DFT results

Substitutional P on the S site (next to 3 Cd and 1 Mg) in ordered Mg₀.₅Cd₀.₅S (space group P3m1, trigonal) (on 1 of 18 sublattice sites) was studied in r2SCAN, where its net spin moment of the cell equals 1 μB and its largest spin moment on one atom equals 0.299 μB. Within SevenNet-l3i5 (machine-learned potential), Au₄CoCuSn₂ (space group I4mm, tetragonal) is found to have a highest zone-centre vibration of the computed cell of 156.3 cm⁻¹. TaTi3Si4 (space group Pmmm) was studied in PET-OMAD-S (machine-learned potential), where its bulk modulus equals 141 GPa. Within PBEsol, a TaTiSi₄(110) slab (space group F222, orthorhombic) (8.3 Å thick film) is found to have a mean distance to the nearest neighbour of 2.512 Å, a distance between the film's outermost nuclei of 7.247 Å and a shortest distance between two atoms of 2.476 Å. Within PBEsol+U, N substituting for O in Cu2O (space group P42/nnm) (under +0.8% of biaxial strain in the (001) plane, 1 in 8) is found to have a calculated widest gap near the Fermi level of 0.640 eV and a calculated gap between filled and empty levels of 0.000 eV. When undoped Cu2O (Pn-3m) is measured, the band gap is 2.17 eV. A 2D form of HfVS₄ was studied in r2SCAN+rVV10, where its magnetic moment equals 0.2 μB/atom. A neutral missing Ga atom in CuPt-ordered Al₀.₅Ga₀.₅As (supercell size: 28 atoms, reference: pure elements) was studied in PBE, where its formation energy equals 3.5 eV. Bi3Te2Se (space group P3m1) was studied in PBE+D3, where its formation energy equals -0.2 eV/atom. HfTa₂C₃ (space group P3̄m1, trigonal) was studied in MACE-MPA-0 (machine-learned potential), where its lowest optical phonon at the zone centre (negative if imaginary) equals 100.8 cm⁻¹. sodium chromium disulfide (space group P3̄m1, trigonal) was studied in LDA (remark: doubtful: it includes the strain energy of another functional's geometry), where its formation energy equals -1.1 eV/atom. F substituting for O (6-fold site) in Ba3SrNb2O9 (space group P-3m1) (1 in 18) was studied in PBEsol, where its lattice constant a equals 5.953 Å, its lattice constant c equals 7.505 Å, its mean distance from the doped site to its 2 nearest neighbours equals 2.280 Å and its change in volume per atom equals -0.565 %. Within optB88-vdW, neutral interstitial Te in hexagonal molybdenum ditelluride (Te-rich case, periodic cell with 24 atoms) (remark: doubtful: it includes the strain energy of another functional's geometry) is found to have a formation energy of 2.9 eV. a zinc selenide(110) slab (11.8 Å thick film) was studied in r2SCAN, where its electron affinity equals 3.4 eV. As measured, it has an electron affinity of 4.12 eV ((110) face, photoemission ionisation energy minus band gap). Within PBEsol, neutral Cu on the Cr site in copper chromium disulfide (space group R3m, rhombohedral) (periodic cell with 28 atoms) (remark: doubtful: the moment doesn't fit the electron count, so bands are partly filled on this k-mesh) is found to have a net spin moment of the cell of 16.14 μB and a largest spin moment on one atom of 2.715 μB. CaPbSnHfO₆ (space group Pmm2, orthorhombic) was studied in PBEsol, where its electron effective mass equals 0.63 m_e. Within optB86b-vdW, a neutral missing Ti atom in ordered Zr₀.₅Ti₀.₅S₂ (space group P3̄m1, trigonal) (periodic cell with 24 atoms) (remark: doubtful: the moment doesn't fit the electron count, so bands are partly filled on this k-mesh) is found to have a net spin moment of the cell of 0.994 μB and a largest spin moment on one atom of 0.108 μB. A 2D form of Sn₂PtS₃Se₃ (space group Cm, monoclinic) (2-layer slab) was studied in HSE06@PBE (remark: doubtful), where its electron affinity equals 4.4 eV. Within optB88-vdW, La₆GaAs (space group P4/mmm, tetragonal) is found to have a density of states within about 0.4 eV of the Fermi level of 1.178 states/eV per atom. TiTaC₂ (space group P4/mmm, tetragonal) was studied in LDA, where its density of states within about 0.2 eV of the Fermi level equals 0.303 states/eV per atom and its mean Fermi velocity equals 6.667 10⁵ m/s. Within PBEsol, a 2D form of Hf₃Se₅S is found to have a mean in-plane Young's modulus of the sheet of 71.89 N/m. A 2D form of ZrTiSe₂Te₂ (space group Pm, monoclinic) (2-layer slab) was studied in optB88-vdW (remark: doubtful), where its density of states within about 0.2 eV of the Fermi level equals 0.294 states/eV per atom. Within PBE, a CoNiSi₂(001) slab (space group P2₁, monoclinic) (4.4 Å thick film) is found to have a calculated band gap of 0.0 eV. Within HSE06, the (10-10) surface of 4H-SiC (space group P63mc) (10.7 Å film, hydrogen-capped) is found to have a calculated smallest direct gap of 3.563 eV. Measurements on bulk SiC (cubic, F-43m) find a smallest direct gap of 6.0 eV (300 K). Within LDA, w-boron nitride (remark: doubtful: it includes the strain energy of another functional's geometry) is found to have a formation energy of -1.5 eV/atom. In experiments on it, the formation enthalpy is -1.364 eV/atom (powder, 298.15 K, fluorine bomb calorimetry). In substituting for Ge (site 2 of 4) in Ge4OS3 (space group Pm) (25% In) was studied in r2SCAN, where its calculated widest gap near the Fermi level equals 0.500 eV and its calculated gap between filled and empty levels equals 0.000 eV. The (100) surface of LiCuS2 (space group Pnnm) (8.8 Å film) was studied in PBEsol, where its electron affinity equals 5.2 eV. an iron selenide(101̄0) slab (space group P6₃mc, hexagonal) (10.1 Å thick film) was studied in PBE (remark: not the ground state), where its surface energy equals -0.4 J/m2. A 2D form of Hg₂GeO₄ (space group Fddd, orthorhombic) (1-layer slab) was studied in PBE+D3(BJ), where its mean distance to the nearest neighbour equals 1.834 Å, its height between the outermost atoms equals 2.252 Å, its lattice constant a equals 5.806 Å and its lattice constant b equals 11.42 Å. Within LDA, neutral In on the Ga site in In₂GaSb₃ (space group P3m1, trigonal) (supercell size: 24 atoms, reference: pure elements) is found to have a formation energy of 0.0 eV. Within r2SCAN, the (110) surface of GaSnTe2 (space group P4/mmm) (15.2 Å film) is found to have a surface energy of 0.2 J/m2. A thin film exposing the (001) face of magnesium oxide (approximately 8 Å thick) was studied in PBEsol, where its ionization potential equals 5.3 eV. Within PBE, CaGeSi (space group R3m, rhombohedral) is found to have a density of states within about 0.2 eV of the Fermi level of 0.192 states/eV per atom, a mean Fermi velocity of 4.277 10⁵ m/s, a shear modulus (Hill average) of 42.52 GPa, a Young's modulus (Hill average) of 101.7 GPa, an elastic constant C11 of 115.4 GPa and an elastic constant C12 of 29.50 GPa.